{"compound": "ordered Mg0.2Zn0.8O (1 0 0) surface", "space_group": "C2/m, #12", "system": "4.3 Å slab", "method": "HSEsol", "electron affinity χ [eV]": 4.70, "experimental value": "Mg0.2Zn0.8O (P63mc): electron affinity = 3.7 eV (film, UPS and UV-vis Tauc gap)"}
{"compound": "ordered In0.5Al0.5N", "space_group": "I-42d, #122", "system": "neutral In monovacancy (V_In), periodic cell with 32 atoms", "method": "PBE0", "theoretical largest spacing between adjacent energy levels near the Fermi level [eV]": 0.773, "theoretical energy separation between the highest filled and lowest empty states [eV]": 0.000, "net μ_spin per cell [Bohr magnetons]": 1, "largest atomic spin magnetic moment [Bohr magnetons]": 0.175, "experimental value": "In0.5Al0.5N (alloy, wurtzite, P63mc): optical gap = 2.56 eV (film, sputtered on sapphire, degenerate n-type 10^20-10^21 cm-3, Burstein-Moss shifted)"}
{"compound": "manganese diselenide (MnSe2)", "space_group": "Pa-3, #205", "system": "(0 0 1) face, 5.8 Å slab", "method": "PBEsol", "remark": "not the ground state; doubtful", "work function φ [eV]": 4.58}
{"compound": "HfTaN2 (11-20) surface", "space_group": "P-6m2, #187", "system": "7.5 Å slab", "method": "PBEsol", "work function φ [eV]": 4.17}
{"compound": "niobium(IV) selenide (NbSe2)", "space_group": "P63/mmc, #194", "system": "two-dimensional crystal, 2 ML", "method": "rVV10", "electronic DOS in a window of about ±0.2 eV centered on the Fermi energy [states/eV per atom]": 0.879}
{"compound": "MoFe", "space_group": "Cmme", "system": "(010) surface, 6.3 Å film", "method": "PBEsol", "work function φ [eV]": 4.73}
{"compound": "HgZnSe2", "space_group": "P3m1", "method": "r²SCAN", "theoretical energy separation between the highest filled and lowest empty states [eV]": 0.095}
{"compound": "ordered CdS0.5Se0.5", "space_group": "R-3m, #166", "system": "neutral Se-on-S antisite defect (Se_S), 28-atom cell, chemical potentials of the pure elements", "method": "LDA", "remark": "doubtful: it includes the strain energy of another functional's geometry", "formation energy [eV]": 0.17}
{"compound": "Ti6C5N", "space_group": "C2/m, #12", "method": "LDA", "bulk modulus B_0 [GPa]": 290}
{"compound": "Mg3Cd3S3Te2Se", "space_group": "P31m, #157", "method": "PBE", "enthalpy of formation [eV/atom]": -0.83}
{"compound": "InAlNSb", "space_group": "R3m", "method": "PBE", "single-crystal elastic constant C33 [GPa]": 125.3, "single-crystal elastic constant C44 [GPa]": 23.00, "Poisson's ratio from the Hill-averaged bulk and shear moduli": 0.339, "polycrystalline longitudinal elastic wave velocity v_l [km s⁻¹]": 4.225, "v_t (polycrystal) [km s⁻¹]": 2.088, "elastic Debye temperature θ_D [K]": 246.5}
{"compound": "Ta2Nb4C3", "space_group": "P-3m1, #164", "method": "SevenNet-l3i5 (machine-learned potential)", "enthalpy of formation [eV/atom]": -0.55}
{"compound": "NbW2Si6", "space_group": "C2/m, #12", "method": "PBE", "electronic DOS in a window of about ±0.2 eV centered on the Fermi energy [states/eV per atom]": 0.277}
{"compound": "Si2CGe", "space_group": "I-42d, #122", "method": "r²SCAN+D3(BJ)", "isotropic shear modulus μ (Hill approximation) [GPa]": 108.8, "Young's modulus E in the Hill approximation [GPa]": 259.4, "single-crystal elastic constant C11 [GPa]": 251.1, "single-crystal elastic constant C12 [GPa]": 81.31, "single-crystal elastic constant C13 [GPa]": 91.16, "single-crystal elastic constant C33 [GPa]": 233.3}
{"compound": "ordered GeTe0.5Se0.5", "system": "two-dimensional crystal", "method": "PBE", "average distance from each atom to its closest neighbor [angstrom]": 2.612, "z_max − z_min of the atomic positions [angstrom]": 3.135, "lattice parameter along the a axis [angstrom]": 5.982, "lattice parameter b [angstrom]": 6.011, "mean separation ⟨d⟩ between selenium and its 3 closest neighbors [angstrom]": 2.605, "mean separation ⟨d⟩ between tellurium and its 3 closest neighbors [angstrom]": 2.864}
{"compound": "Pd2GaSb", "system": "(100) surface slab, about 7 Å thick, orientation given in the ordered crystal's axes, with arsenic in place of the outermost antimony", "method": "PBEsol", "average distance from each atom to its closest neighbor [angstrom]": 2.482, "z_max − z_min of the atomic positions [angstrom]": 6.135, "distance from a substituted site to the nearest host atom in the film [angstrom]": 2.423}
{"compound": "GeSi5N8", "space_group": "I-4", "system": "neutral O interstitial, 28-atom cell, from the pure elements", "method": "PW91", "remark": "doubtful: it includes the strain energy of another functional's geometry", "formation energy [eV]": 1.76}
{"compound": "Hf3ZrO8", "space_group": "Pmm2", "system": "Si substituting for Hf (site 2 of 2), 1 in 6", "method": "HSE06@PBE", "theoretical largest spacing between adjacent energy levels near the Fermi level [eV]": 6.132, "theoretical energy separation between the highest filled and lowest empty states [eV]": 6.132}
{"compound": "TiRuO4 (1 0 0) surface", "space_group": "P-421m, #113", "system": "9.3 Å slab", "method": "MACE-MPA-0 (machine-learned potential)", "E_surf [J m-2]": 0.92}
{"compound": "SnSi3CGe3 (0 1 0) surface", "space_group": "Cm, #8", "system": "7.6 Å slab", "method": "PBE", "remark": "doubtful", "work function φ [eV]": 4.49}
{"compound": "PtPd2", "space_group": "P-3m1, #164", "system": "Co replacing Pd (Co_Pd) (next to 12 Pd), on 1 of 16 sublattice sites", "method": "r²SCAN+rVV10", "remark": "doubtful", "electronic DOS in a window of about ±0.4 eV centered on the Fermi energy [states/eV per atom]": 1.210, "spin polarization near the Fermi level [%]": -28.28}
{"compound": "fcc indium metal", "method": "PBEsol", "electronic DOS in a window of about ±0.4 eV centered on the Fermi energy [states/eV per atom]": 0.510}
{"compound": "Al2B3P5 (0 1 0) surface", "space_group": "Cm, #8", "system": "5.1 Å slab", "method": "HSE06@PBE", "VBM depth below vacuum [eV]": 5.47}
{"compound": "orthorhombic manganese monophosphide (0 0 1) surface", "system": "8.8 Å slab", "method": "PBE", "work function φ [eV]": 4.94}